HSE06 predicts that Tl₃Ca₂PaSe₆ in C2/m has a theoretical band-gap energy of 2.1 eV.
HSE06 gives KNaTeO₄ in P2₁/m a theoretical band-gap energy of 4.6 eV.
HSE06 predicts that BaV4O9 in P2/c has a theoretical band-gap energy of 2.5 eV.
HSE06 predicts that Cs₂Np₂S₅ in Cmce has a theoretical band-gap energy of 0.8 eV.
r²SCAN predicts that Sc₆PdAs₂S₃ in C2/m has a theoretical band-gap energy of 0.0 eV.
r²SCAN+rVV10 predicts that CsPmSnS3 in P21/m (remark: 4f levels left out) has a theoretical band-gap energy of 1.4 eV.
r²SCAN predicts that Ti₂TaSn in P4/mmm has a theoretical band-gap energy of 0.0 eV.
r²SCAN gives PaRhSbH in P3m1 a theoretical band-gap energy of 0.3 eV.
r²SCAN+rVV10 predicts that TlPtH2Cl8 in C2/m has a theoretical band-gap energy of 0.3 eV.
HSE06 predicts that CsRb₃Zn₂H₈ in P-3m1 has a theoretical band-gap energy of 4.0 eV.
Experiment gives Ce3Sn7 (Cmmm) a band gap of 0 eV (Ce3Sn7 type, a metal, no gap). r²SCAN predicts that Ce₃Sn₇ in Cmmm has a theoretical band-gap energy of 0.0 eV.
r²SCAN gives TlAg₂CuF₈ in I-4 a theoretical band-gap energy of 0.2 eV.
r²SCAN predicts that CuAu₆In₃ in R-3 has a theoretical band-gap energy of 0.0 eV.
HSE06 predicts that HgH₂F₃ in P2₁/m has a theoretical band-gap energy of 0.0 eV.
HSE06 predicts that BaCa₃Ge₂ in Pmc2₁ has a theoretical band-gap energy of 0.7 eV.
Measurements on CaPtAs (I41md) find a band gap of 0 eV (a metal, no gap). r²SCAN predicts that CaPtAs in P-6m2 has a theoretical band-gap energy of 0.0 eV.
HSE06 gives FrRb₂Br₃ in P-3m1 a theoretical band-gap energy of 5.3 eV.
r²SCAN+rVV10 gives NbSbSe4 in C2/m a theoretical band-gap energy of 0.0 eV.
r²SCAN+U predicts that Mo₆O₁₁ in P-1 has a theoretical band-gap energy of 0.0 eV.
r²SCAN gives Na₆CrP₄ in P6₃mc a theoretical band-gap energy of 0.6 eV.
HSE06 predicts that IrSi₃P₂ in P1 has a theoretical band-gap energy of 1.1 eV.
r²SCAN+rVV10 predicts that C6H9IO4 in P212121 has a theoretical band-gap energy of 3.8 eV.
r²SCAN+rVV10 gives C8H8Br2CoN4 in I4122 a theoretical band-gap energy of 1.6 eV.
r²SCAN gives CaInGaO₄ in Cmcm a theoretical band-gap energy of 2.0 eV.